1. NaInSnO4 (space group Pmc21): PBE effective mass of electrons 0.23 m₀
2. trigonal C6 Si5 Sn1 (space group P3m1), -1.2% isotropic strain within the (0001) plane: GLLB-SC hole eff. mass (directional harmonic avg.) 0.601 m₀
3. demicheleite-(I) (bismuth thioiodide), uniaxially strained by +1.5% along [010]: PBE0@PBE calculated E_g^dir 3.083 eV; vs measured: unstrained BiSI (Pnma): smallest direct gap = 1.63 eV (room-temperature photoluminescence peak)
4. tetragonal ordered Zn0.5Hg0.5S (space group P-4m2): r2SCAN+D4 formation energy per atom -0.61 eV/atom
5. trigonal Se1 Te2 Zn3 (space group P3m1): MACE-MPA-0 (machine-learned potential) elastic stiffness coefficient c44 18.54 GPa, ν_VRH 0.304, polycrystalline longitudinal elastic wave velocity v_l 3.777 km/s, transverse wave speed c_T in a polycrystalline solid 2.003 km/s, θ_D from elastic constants 220.0 K
6. arsenic, freestanding sheet: HSE06 calculated VBM–CBM gap 1.37 eV
7. tetragonal F1 K1 Nb4 O5 (space group P4/mmm): WC density of electronic states g(E) within roughly 0.4 eV on either side of the Fermi level 0.238 states/eV per atom
8. SiGe (space group Pmna): r2SCAN maximum distance from Si to its first-shell neighbors 2.402 Å
9. B2 CuPd (space group Pm-3m), biaxially strained by +2% in the (001) plane, cell otherwise fixed: SevenNet-0 (machine-learned potential) lowest zone-centre optic mode frequency (negative when imaginary) 172.4 1/cm
10. trigonal Al2 N1 P1 (space group P-3m1): LDA mean atomic volume 11.4 Å³/atom
11. MgAl (space group Fd-3m): PBE+D4 (remark: doubtful: it includes the strain energy of another functional's geometry) energy relative to the R-3m ordering -1.568 meV/atom
12. cubic calcium boride (space group Pm-3m): r2SCAN mean atomic volume 10.1 Å³/atom; vs measured: volume = 10.21 Å³/atom (diffraction)
13. B1 lead monosulfide: PBEsol polycrystalline longitudinal elastic wave velocity v_l 3.676 km/s, transverse wave speed c_T in a polycrystalline solid 2.070 km/s, θ_D from elastic constants 232.7 K; vs measured: longitudinal speed of sound = 3460 m/s, or 3.46 km/s (NaCl type), transverse speed of sound = 1.84 km/s (cubic, 298 K), Debye temperature = 227 K (cubic, single crystal)
14. orthorhombic Al1 As3 Ga2 In1 Sb1 (space group Pmm2), -1.5% isotropic strain within the (010) plane: PBEsol maximum distance from Al to its first-shell neighbors 2.464 Å, strain along the (010) plane normal 0.980 %
15. AlRe3 (space group R-3m): PBEsol ρ_calc 16.87 g/cm³, average nearest-neighbor distance 2.636 Å, cell parameter a 8.574 Å, c-axis lattice parameter 2.716 Å, mean bond length between the Re site and its 8 nearest neighbours 2.656 Å
16. monoclinic ordered Sn0.125Si0.875C (space group Cm), sheared by +1.5% between the [001] and [010] axes: r2SCAN hole eff. mass (directional harmonic avg.) 0.684 m₀, energy relative to the unstrained structure 1.389 meV/atom, τ 2.706 GPa
17. tetragonal manganous sulfide (space group P4/nmm), 2 GPa: r2SCAN (remark: doubtful: it includes the strain energy of another functional's geometry) enthalpy relative to the NiAs-type phase 94.91 meV/atom
18. monoclinic Cl4 Mo1 Sn1 (space group P2/m): r2SCAN+rVV10 net spin moment 0.39 μB per atom
19. tetragonal Bi1 Co1 S3 (space group P4mm), uniaxially strained by -2% along [001]: LDA (remark: doubtful) energy relative to the unstrained structure 1.146 meV/atom
20. SbB2N3 (space group P63/mmc): HSE06 calculated VBM–CBM gap 0.00 eV
21. monoclinic Hf1 O6 Ru1 Sr2 (space group C2/m): LDA calculated VBM–CBM gap 0.00 eV
22. rhombohedral ordered Cd0.5Zn0.5Te (space group R3m), +2% isotropic strain within the (0001) plane: bond-order (force field) energy relative to the unstrained structure 6.682 meV/atom, average in-plane stress (σ_xx + σ_yy)/2 (tensile > 0) 1.683 GPa
23. trigonal ordered MoS1.5Te0.5 (space group P3m1): r2SCAN (remark: doubtful: it includes the strain energy of another functional's geometry) formation energy per atom -0.74 eV/atom
24. hexagonal Re1 S4 W1 (space group P-6m2), in the unit cell of WReSe4: rev-vdW-DF2 average nearest-neighbor distance 2.426 Å, mean bond length between the S site and its 3 nearest neighbours 2.426 Å